r2SCANh predicts that triclinic Ag6 F12 V1 (P-1, triclinic) has a calculated band gap of 1.22 eV.
r²SCAN gives the orthorhombic Hf3 Se4(010) surface (Cmmm, orthorhombic) a surface energy of 0.33 J/m².
r2SCAN+DMFT at 600 K, paramagnetic gives orthorhombic Mn1 O4 V1 (Imma, orthorhombic) a largest instantaneous local moment along one axis by DMFT of 3.89 μB and a paramagnet's largest lasting local moment along one axis by DMFT of 3.80 μB.
r²SCAN predicts that trigonal C3 Ta2 Ti1 (P-3m1, trigonal) has a net moment of 0.00 μB per atom.
HSE predicts that ZnBeSi2N4 (I-4) has a calculated least direct gap of 4.97 eV.
r²SCAN gives NiAs-type ScTe (P63/mmc) a shear modulus of 37 GPa and a Young's modulus of 95 GPa.
r2SCAN+U gives Ba8Mn8O23 (Cm) a shear modulus of 52 GPa and a Young's modulus of 132 GPa.
r2SCANh gives orthorhombic Pt1 Rb2 Te2 (Immm, orthorhombic) a calculated least direct gap of 2.24 eV, a calculated band gap with spin-orbit coupling of 1.69 eV, a density of 5.86 g/cm³ and an energy above competing phases of -56 meV/atom.
r2SCAN+rVV10 predicts that the monoclinic Bi5 In2 O12(31-1) surface (C2/m, monoclinic) (remark: perhaps lowered by a distortion) has a surface energy of 0.62 J/m².
HSE gives double perovskite LiLa2MoO6 a largest atomic moment of 0.48 μB, a magnetisation of 0.09 T and a lead of parallel spins over the best other order of 2 meV per magnetic atom.
r²SCAN predicts that θ-TaN (P-6m2) has a shear modulus of 258 GPa and a Young's modulus of 624 GPa. In experiments on TaN (ε, P-62m), the Young's modulus is 575.65 GPa (293 K).
r²SCAN predicts that PaO2 (Fm-3m) has a volume of 13.4 Å³ per atom. Measurements on it find a volume of 13.90 Å³/atom (diffraction).
r²SCAN gives the monoclinic Ca1 P2 Pd3(311) surface (C2/m, monoclinic) a work function of 4.40 eV.
r2SCAN+rVV10 predicts that hexagonal Ba3 N1 Sn1 (P6_3/mmc, hexagonal) has an energy of formation of -0.78 eV per atom.
r2SCAN+rVV10 gives calcite-type indium orthoborate (R-3c, rhombohedral) a volume of 10.4 Å³ per atom. Experiment gives it a volume of 10.36 Å³/atom (296 K, diffraction).
r²SCAN predicts that orthorhombic Mn3 Pd5 (Cmmm, orthorhombic) has a largest atomic moment of 4.17 μB, a magnetisation of 0.42 T, a size of the spin polarisation at Fermi level of 3.7 % and a lead of parallel spins over the best other order of -82 meV per magnetic atom. In the lab, it shows an ordered moment of 4.2 μB (orthorhombic, powder, for Mn, one of two inequivalent Mn sites, neutron diffraction).
r²SCAN gives rhombohedral ordered Mg0.8Hg0.2S (R3m, rhombohedral) a bulk modulus of 59 GPa.
r2SCAN+rVV10 gives the triclinic Bi2 O5 S1(10-1) surface (P1, triclinic) a surface energy of 0.56 J/m².
DFT-LDA gives Ti2Ni-type Hf2Co a calculated band gap of 0.00 eV. As measured, Hf2Co (Fd-3m) has a band gap of 0 eV (E9_3, a metal, no gap).
r²SCAN predicts that tetragonal lithium calcium germanate (I-42m, tetragonal) has a calculated band gap of 5.09 eV.
r²SCAN predicts that orthorhombic Cr1 Cu1 Se4 Zr1 (Imma, orthorhombic) has a density of 5.66 g/cm³, an energy above competing phases of 9 meV/atom and a cohesive energy of 4.33 eV/atom.
r2SCAN+U gives monoclinic Ni2 O15 V8 (C2/c, monoclinic) an energy of formation of -2.29 eV per atom.
r²SCAN gives trigonal Al1 Mn5 (P-3m1, trigonal) a net moment of 0.60 μB per atom.
HSE predicts that triclinic Mg1 Mo3 S4 (P-1, triclinic) has a calculated least direct gap of 2.00 eV.